## Ge4Se3S [P-1]
r2SCAN+D4 results
r2SCAN phonon thermal conductivity in the a direction at 300 K from Boltzmann transport theory: 4.68 W m⁻¹ K⁻¹
phonon thermal conductivity along b at 300 K from r²SCAN Boltzmann transport calculations: 4.86 W m⁻¹ K⁻¹
lattice thermal conductivity κL in the c direction at 300 K from the phonon BTE with the r2SCAN functional: 1.97 W m⁻¹ K⁻¹
4-phonon to total scattering rate ratio for heat-carrying modes (phonon BTE, r2SCAN, 300 K): 11.0 %
r2SCAN BTE mean free path Λ50 at 50% thermal conductivity accumulation at 300 K: 34.0 nm
lattice contribution to the thermal conductivity at 300 K (directional average, single isotope per element, r2SCAN + BTE): 4.03 W m⁻¹ K⁻¹

## Ti2FeSi2 [C2/m]
r2SCAN+rVV10, from the optical spectrum results
ħω_p (Drude): 1.98 eV

## ScCrVSe4 [Cm]
r²SCAN results
ρ_calc: 5.25 g/cm³
energy relative to competing phases: 30 meV/atom
E_coh: 4.47 eV/atom

## CaCdSn₂As₄ [I4̄, tetragonal]
r2SCAN+rVV10 results
magnetic moment: 0.00 μB per atom

## ScNiGe [Pnma, orthorhombic]
r2SCAN with the coupling to phonons results
linear specific heat coefficient γel (r2SCAN, incl. any SOC correction): 4.27 mJ/(mol K²)

## Cu₃TaTe₂S₂ [Cmm2, orthorhombic]
an optimally tuned hybrid (PBE-based, with a spin-orbit correction) results
offset of the lowest direct gap above the band gap, calculated with the optimally tuned hybrid: 0.65 eV

## LaIr₂Zn₂ [P4/mmm, tetragonal]
r²SCAN results
ΔEf: -0.57 eV/atom

## TlMn₂Se₄ [P2/m, monoclinic]
r²SCAN results
ρ_calc: 5.78 g/cm³
energy relative to competing phases: 15 meV/atom
E_coh: 3.33 eV/atom
D(EF): 0.42 per eV per atom

## Ca₄Ta₆O₁₉ [I23, cubic]
r2SCAN+rVV10 results
ρ_calc: 6.56 g/cm³
energy relative to competing phases: 127 meV/atom
E_coh: 7.09 eV/atom

## Sc₄S₃(310) [I4̄3d, cubic]
r²SCAN results
surface energy per unit area: 1.02 J m⁻²

## Mn₂Pd₅Zn(001) [Pbam, orthorhombic]
r²SCAN results
surface energy per unit area: 1.65 J m⁻²

## ordered Hg₀.₂Cd₀.₈Te [R3m, rhombohedral]
derived from AMSET without the carriers' screening of phonons (r2SCAN's bands fitted to HSE06's, with spin-orbit coupling), and from the phonons' Boltzmann equation (r2SCAN+rVV10) results
dimensionless figure of merit at 600 K, optimized over hole concentration, with the phonon thermal conductivity scaled from 300 K: 0.427

## alpha-CF4 [C2/c], (20-1) surface
r2SCAN+rVV10 results
surface energy per unit area: 0.10 J m⁻²

## normal spinel ZnFe₂O₄
HSE06 results
ΔEf: -1.70 eV/atom
measured: formation enthalpy = -1.759 eV/atom (298.15 K, assessed experimental thermochemistry)

## Cu₃Se₂S [Cmcm, orthorhombic]
r²SCAN results
modulus of elasticity in shear: 24 GPa
Young's modulus: 64 GPa

## Mn4GaAl5 [P4/mmm]
r²SCAN results
ΔEf: -0.24 eV/atom

## rock-salt CaTe
r2SCAN+rVV10 results
r2SCAN phonon thermal conductivity in the a direction at 300 K from Boltzmann transport theory: 11.61 W m⁻¹ K⁻¹
phonon thermal conductivity along b at 300 K from r²SCAN Boltzmann transport calculations: 11.61 W m⁻¹ K⁻¹
lattice thermal conductivity κL in the c direction at 300 K from the phonon BTE with the r2SCAN functional: 11.61 W m⁻¹ K⁻¹
r2SCAN BTE mean free path Λ50 at 50% thermal conductivity accumulation at 300 K: 49.5 nm
lattice contribution to the thermal conductivity at 300 K (directional average, single isotope per element, r2SCAN + BTE): 12.12 W m⁻¹ K⁻¹
4-phonon to total scattering rate ratio for heat-carrying modes (phonon BTE, r2SCAN, 300 K): 12.8 %

## cubic Rb₂KGaF₆
HSE06 results
calculated Eg (direct): 8.46 eV
calculated SOC-corrected band gap: 8.44 eV

## Pd₈In₂Sb [P4/mmm, tetragonal]
r²SCAN results
ΔEf: -0.50 eV/atom

## GdCdGa [P6̄2m, hexagonal]
r²SCAN results
ΔEf: -0.57 eV/atom

## RbZnScTe₃ [Cmcm, orthorhombic]
r2SCAN+rVV10 results
bulk modulus K: 25 GPa

## MoCoB [Pnma, orthorhombic]
r²SCAN results
ρ_calc: 9.11 g/cm³
energy relative to competing phases: 5 meV/atom
E_coh: 5.90 eV/atom
D(EF): 0.26 per eV per atom

## LaZnPO [P4/nmm, tetragonal], start: r²SCAN, carriers: electrons
G₀W₀@r2SCAN, with spin-orbit coupling where it matters, averaged at 300 K, over all directions results
mean effective mass of conduction electrons from one-shot GW: 0.25 m₀

## PbSb₂Te₄ [R3̄m, rhombohedral]
vdW-DF3-opt2 results
magnetic moment: 0.00 μB per atom